DFT results

Crystal, Symmetry, Case, experimental value, Method, Remark, Volume [Å^3/atom]
ordered BaS0.75Se0.25, Pm-3m, -, -, SCAN+rVV10, -, 33.6
Fe2Co3Ni, P4mm, -, -, PBEsol, -, 10.6
LaMnSi3, Fmm2, -, -, r²SCAN, -, 17.5
Mg2BeS3, Cc, -, -, PET-OMat-S+D3(BJ) (machine-learned potential), -, 19.1
Pb4SSe2Te, P2/m, (001) in-plane biaxial strain of -0.8%, -, BEEF-vdW, -, 31.3
Cr4N, Cmmm, at 2.5 GPa, -, r²SCAN, -, 10.2
Ga4NP2Sb, R3m, -, -, SevenNet-l3i5 (machine-learned potential), -, 20.5
Ba3CaBe2N4, Amm2, -, -, r²SCAN, -, 19.1
4H-zinc monosulfide, P63mc, -2.4% [11-20] uniaxial strain, "unstrained ZnS (4-layer polytype, P63mc): volume 19.81 Å³/atom (diffraction)", Stillinger-Weber (force field), -, 19.6
TiNb, I4/mmm, -, -, HISS, -, 17.5
ordered AlAs0.5Sb0.5, P3m1, (0001) in-plane biaxial strain of +0.5%, -, TM, -, 25.9
HfFeNiSi2, I-4m2, -1.6% [001] uniaxial strain, -, HSE06, -, 13.1
AsCl2Br, P1, 4 GPa, -, r2SCAN+D3(BJ), -, 24.8
InAl3Ga3P4Sb3, Cm, (001) in-plane biaxial strain of +1.5%, -, PBEsol, -, 24.7
Sr2MgLi, P4mm, -, -, r2SCAN+SOC, -, 37.4
WHfSi2, P21/m, -, -, optB88-vdW, -, 15.8
CaHfBi2, C2/m, -, -, PBEsol, -, 28.7
TiMoInC, P63mc, -, -, r²SCAN, -, 14.7
In2SSe2, R-3m, -, -, HSE06+D3, -, 24.6
dicalcium cuprate, Immm, -, volume 12.56 Å³/atom (diffraction), MS-B86bl, -, 13.0
LaScAl2, P4/mmm, -, -, BEEF-vdW, -, 23.3
plumbic oxide, I4/m, -3% [110] uniaxial strain, unstrained PbO2 (P42/mnm): volume 13.88 Å³/atom (diffraction), HSE06, -, 17.2
TaMo5, P2/m, -2% uniaxial strain along [100], -, PBEsol, doubtful: it relaxed to a cell whose proportions differ from the given one's by over 8%, 15.5
BaPt2As, I-42d, -2% [110] uniaxial strain, -, PET-OMat-S (machine-learned potential), -, 28.5